DFT results

compound & space group & system & functional & remark & result & measured \\
\hline
Ti₈CN₃ & C222 & (001)-plane biaxial strain: +1.2% & PBEsol & - & DOS within ~0.4 eV of EF 0.508 states/eV per atom; strain-induced change in total energy 3.149 meV atom⁻¹; average of the two in-plane principal stresses (tension taken as positive) 3.512 GPa & - \\
TiPt₂S₂Se₄ & - & isolated sheet, +1% uniaxial strain along the shortest lattice vector & PBE & doubtful & electron affinity (EA) 4.91 eV & - \\
L12 Ni₃Al & - & - & LDA & doubtful: the smearing may have much effect on the result & DOS within ~0.2 eV of EF 1.139 states/eV per atom; average electron speed at the Fermi level 2.133 10⁵ m/s; maximum site-projected spin moment 0.003 μB & ordered moment = 0.075 μB (cubic Cu3Au type (L1_2), for Ni, magnetisation) \\
MoNbAl₄ & P2 & at 10 GPa & PBE & - & cell parameter a 4.822 Å; b-axis lattice constant 6.803 Å; c 8.317 Å; calculated density 5.419 g/cc; mean distance to the closest neighbouring atom 2.611 Å; shortest Mo nearest-neighbour distance 2.582 Å & - \\
TiMoN & I4₁md & - & PBEsol & - & cell parameter a 4.190 Å; c 8.081 Å; calculated density 7.388 g/cc; mean distance to the closest neighbouring atom 2.039 Å; shortest N nearest-neighbour distance 2.030 Å; maximum first-shell bond length around nitrogen 2.095 Å & - \\
TaAl & P-6m2 & - & WC & - & average volume per atom 16.9 Å3/atom & - \\
Ga₅AlAs₅Sb & P3m1 & - & PBEsol & - & bulk modulus K 65 GPa & - \\
ordered HfSe₀.₇₅S₁.₂₅ & Cm & - & PBE+D3(BJ) & - & cell parameter a 12.61 Å; b-axis lattice constant 7.284 Å; c 5.923 Å; calculated density 6.783 g/cc; mean distance to the closest neighbouring atom 2.562 Å; lattice parameter β (conventional cell) 90.42 ° & - \\
Cs₂PdC₂ & P-3m1 & - & PBE & - & min. optical phonon freq. at Γ (imag. as negative) 25.49 cm-1 & - \\
Pb2Hg2Se3Te & Pm & - & PBEsol & doubtful & orientationally averaged effective hole mass (harmonic average) 0.208 m_e & - \\
VZrC₂ & R-3m & - & SCAN & - & DOS within ~0.2 eV of EF 0.435 states/eV per atom; average electron speed at the Fermi level 4.158 10⁵ m/s & - \\
ZrWC₂ & P-6m2 & - & PET-OMat-S (machine-learned potential) & - & formation energy -0.44 eV atom⁻¹ & - \\
ordered TiSi₀.₇₅Ge₀.₂₅ & P2/m & (100)-plane biaxial strain: -1% & PBE & - & DOS within ~0.2 eV of EF 0.554 states/eV per atom; strain-induced change in total energy 2.608 meV atom⁻¹; average of the two in-plane principal stresses (tension taken as positive) -2.619 GPa & - \\
LiZn & Pm-3m & - & PBEsol & doubtful & average volume per atom 14.1 Å3/atom & LiZn (Fd-3m): volume = 15.14 Å³/atom (diffraction) \\
In4GaP5 & Imm2 & - & HSE06@PBE & - & computed minimum direct band gap 1.394 eV & Ga0.2In0.8P (alloy, F-43m): band gap = 1.54 eV (single crystal, 300 K, direct, absorption) \\
Ba₂PbTiO₆ & P4/mmm & - & PBE & - & average volume per atom 14.8 Å3/atom & - \\
CoNi₄Cu₅ & P-6m2 & (0001)-plane biaxial strain: -0.75% & r2SCAN & doubtful & computed band gap 0.00 eV & - \\
K₄SnS₄ & P-43m & - & PBEsol & - & average volume per atom 29.8 Å3/atom & - \\
Nb8C3N5 & Amm2 & +0.75% uniaxial strain along [010] & LDA & - & DOS within ~0.4 eV of EF 0.421 states/eV per atom & - \\
ordered AuIn₀.₅Ga₀.₅O₂ & C2/m & - & rVV10+SOC & - & DOS within ~0.2 eV of EF 0.155 states/eV per atom & - \\
Ni₂Cu₅ & C2/m & (001)-plane biaxial strain: -2% & PBEsol & - & DOS within ~0.2 eV of EF 0.590 states/eV per atom & - \\
Ag₅PdSn₂ & Pmm2 & - & rSCAN & - & DOS within ~0.2 eV of EF 0.276 states/eV per atom & - \\
A15 Mo₃Ge & - & - & r2SCAN & - & average volume per atom 15.1 Å3/atom & - \\
TiPt₂CoSi₄ & Pm & uniaxial strain ε = -1.5% along [010] & PBE & - & cell parameter a 5.486 Å; b-axis lattice constant 3.439 Å; c 6.188 Å; calculated density 8.668 g/cc; mean distance to the closest neighbouring atom 2.402 Å; shortest Co nearest-neighbour distance 2.326 Å & - \\